{"compound": "MgRhAgGa", "space_group": "F-43m, no. 216", "method": "optB88-vdW", "remark": "without LO-TO splitting", "highest optical phonon frequency at Γ [cm⁻¹]": 279}
{"compound": "Sc2SrSnO6", "space_group": "R3, no. 146", "system": "on the lattice of Sc2CaSnO6", "method": "DFT-r2SCAN", "remark": "without LO-TO splitting", "highest optical phonon frequency at Γ [cm⁻¹]": 717}
{"compound": "spinel germanium(IV) nitride", "system": "-2% uniaxial strain along [001]", "experiment": "unstrained Ge3N4 (Fd-3m): highest zone-centre phonon 856 cm⁻¹ (powder, Raman spectroscopy)", "method": "PET-OMAD-S (machine-learned potential)", "remark": "without LO-TO splitting", "highest optical phonon frequency at Γ [cm⁻¹]": 829}
{"compound": "MgHg3Te4", "space_group": "Amm2, no. 38", "system": "on the lattice of CdHg3Te4", "method": "PET-OMat-S (machine-learned potential)", "remark": "without LO-TO splitting", "highest optical phonon frequency at Γ [cm⁻¹]": 229}
{"compound": "mercury(I) nitrite (HgNO2)", "space_group": "P2_1/c, no. 14", "system": "at 6 GPa", "method": "PET-MAD-S 1.6+D3(BJ) (machine-learned potential)", "remark": "without LO-TO splitting", "highest optical phonon frequency at Γ [cm⁻¹]": 1437}
{"compound": "CaGeIn4Se8", "space_group": "R3m, no. 160", "method": "SevenNet-0 (machine-learned potential)", "remark": "without LO-TO splitting", "highest optical phonon frequency at Γ [cm⁻¹]": 240}
{"compound": "BaYSb", "space_group": "P4/nmm, no. 129", "method": "DFT-r2SCAN", "remark": "without LO-TO splitting", "highest optical phonon frequency at Γ [cm⁻¹]": 162}
{"compound": "TiTaNi2Si2", "space_group": "Amm2", "method": "DFT-HSE06", "remark": "without LO-TO splitting", "highest optical phonon frequency at Γ [cm⁻¹]": 418}
{"compound": "Os2O5", "space_group": "C2/m, no. 12", "method": "DFT-HSE06", "remark": "without LO-TO splitting", "highest optical phonon frequency at Γ [cm⁻¹]": 795}
{"compound": "CoRuF6", "space_group": "R-3, no. 148", "system": "at 3 GPa", "method": "DFT-PBEsol", "remark": "without LO-TO splitting", "highest optical phonon frequency at Γ [cm⁻¹]": 560}
{"compound": "CdMg2SeTe2", "space_group": "C222, no. 21", "method": "DFT-PBEsol", "remark": "without LO-TO splitting", "highest optical phonon frequency at Γ [cm⁻¹]": 296}
{"compound": "K2MgSiS4", "space_group": "I-42m, no. 121", "method": "PET-OMAD-S (machine-learned potential)", "remark": "without LO-TO splitting", "highest optical phonon frequency at Γ [cm⁻¹]": 501}